First-principles data

Calculations on Ga2TeSe [P-6m2] (P-6m2 order with 0% unlike pairs) with vdW-DF-cx (remark: doubtful: it includes the strain energy of another functional's geometry) yield an energy of formation of -0.40 eV/atom.
With rVV10, we obtain for hexagonal xenon (Xe) [P6<sub>3</sub>/mmc] (-2.4% equibiaxial strain in (0001)) a theoretical band gap of 5.72 eV. In the lab, unstrained Xe (Fm-3m) shows an optical gap of 8.36 eV (n=1 exciton in VUV absorption).
With r2SCAN, we obtain for hexagonal VPd<sub>3</sub> [P6<sub>3</sub>/mmc] a lattice constant a of 5.473 Å, a lattice constant c of 4.458 Å, a density of 10.63 g/cm³ and a mean distance to the nearest neighbour of 2.703 Å.
Calculations on orthorhombic Ta<sub>5</sub>Ag<sub>3</sub> [Cmm2] with rMS-RPBEl yield a density of states within about 0.2 eV of the Fermi level of 0.871 states/eV per atom.
Calculations on tetragonal Mg<sub>4</sub>MnSTe<sub>4</sub> [I-4] with PET-OMat-S (machine-learned potential) yield an elastic constant C44 of 17.98 GPa, a Poisson's ratio (Hill average) of 0.354, a longitudinal speed of sound in a polycrystal of 3.840 km/s, a transverse speed of sound in a polycrystal of 1.827 km/s and an elastic Debye temperature of 194.1 K.
Calculations on orthorhombic silver dicyanamide (AgC<sub>2</sub>N<sub>3</sub>) [Cmcm] with TASK (remark: doubtful) yield a hole mass (harmonic mean over directions) of 1.053 m_e.
With PBEsol, we obtain for orthorhombic Ti<sub>3</sub>NiPd<sub>2</sub>Ge<sub>2</sub>Si [Amm2] a density of states within about 0.2 eV of the Fermi level of 0.589 states/eV per atom.
With SevenNet-l3i5 (machine-learned potential), we obtain for Ba2LaRuO6 [R-3] (+1.6% [1-100] uniaxial strain) a volume of 16.2 Å³/atom. Experiment gives unstrained Ba2LaRuO6 (P-1) a volume of 15.59 Å³/atom (diffraction).
Calculations on triclinic C<sub>20</sub>H<sub>20</sub>F<sub>6</sub>O<sub>4</sub>PS<sub>12</sub> [P-1] (at 1.5 GPa) with r2SCAN yield a density of states within about 0.4 eV of the Fermi level of 0.062 states/eV per atom.
Calculations on Mg4La4BiAs3O2 [Amm2] with HSE06 yield a theoretical band gap of 0.00 eV.
With MACE-MPA-0 (machine-learned potential), we obtain for Ba2NiF6 [I4/mmm] a volume of 15.9 Å³/atom.
With PBEsol, we obtain for trigonal TlCaSbBr<sub>6</sub> [P312] a density of 4.348 g/cm³, a mean distance to the nearest neighbour of 2.862 Å, a lattice constant a of 7.307 Å, a lattice constant c of 6.985 Å and a mean distance from the Ca site to its 6 nearest neighbours of 2.875 Å.
With HSE06, we obtain for orthorhombic Ba<sub>5</sub>Sr<sub>3</sub>Ca<sub>2</sub>Zn<sub>2</sub> [Imm2] a theoretical band gap of 0.00 eV.
Calculations on orthorhombic InGaPAs [Pmm2] with HSE06 yield a theoretical band gap of 1.13 eV.
Calculations on orthorhombic Ag<sub>2</sub>ZnF<sub>4</sub> [Aem2] with PBEsol (remark: doubtful) yield a hole mass (harmonic mean over directions) of 8.572 m_e.
With PET-OMAD-S (machine-learned potential), we obtain for cubic Zr<sub>6</sub>PtSn [Pm-3] (remark: without LO-TO splitting) a top optical phonon of 225 cm-1.